DFT results

Formula & Symmetry & Case & Method & Mean atomic volume [Å³/atom] & lab value \\
\hline
In5Al2P2As5 & R3m & +1% [0001] uniaxial strain & PBEsol & 26.0 & - \\
wurtzite BP & - & - & rev-vdW-DF2 & 11.8 & BP (F-43m): volume = 11.77 Å³/atom (diffraction) \\
B2 NiAl & Pm-3m & - & rSCAN & 11.7 & volume = 11.96 Å³/atom (diffraction) \\
VOCl & Pmmn & +0.75% equibiaxial strain in (001) & r2SCAN+rVV10 & 16.4 & unstrained VOCl (Pmmn): volume = 16.44 Å³/atom (diffraction) \\
ordered Sn0.5Ge0.5Te & R3m & -1% equibiaxial strain in (0001) & PET-MAD-S 1.6 (machine-learned potential) & 30.3 & - \\
TaRuN2 & P-6 & - & PBEsol & 10.8 & - \\
Ba3SrNb2O9 & P-3m1 & -1% [0001] uniaxial strain & PBEsol & 15.4 & unstrained Ba3SrNb2O9 (P63/mmc): volume = 16.33 Å³/atom (diffraction) \\
ordered Ba0.5Sr0.5PtO3 & P-6m2 & under 7.5 GPa & r2SCAN & 13.7 & - \\
Sc3AlN4 & R-3m & - & PET-OMat-S (machine-learned potential) & 10.8 & - \\
HgCr2S4 & Fd-3m & -3% uniaxial strain along [110] & PBEsol & 18.6 & - \\
InGaAlAs3 & P3m1 & - & PBE & 25.7 & - \\
Tl2CrMnCl6 & P4/mmm & -1% [100] uniaxial strain & PBE & 25.1 & - \\
Co2NF & R3m & - & LDA & 10.2 & - \\
RhCo & P-6m2 & +2.4% biaxial strain in the (10-10) plane & PBEsol & 12.7 & - \\
SrC2N2S2 & C2/c & - & PBEsol & 18.6 & volume = 19.12 Å³/atom (diffraction) \\
w-BN & P63mc & -1.2% uniaxial strain along [1-100] & PBE & 5.9 & unstrained BN (F-43m): volume = 5.91 Å³/atom (diffraction) \\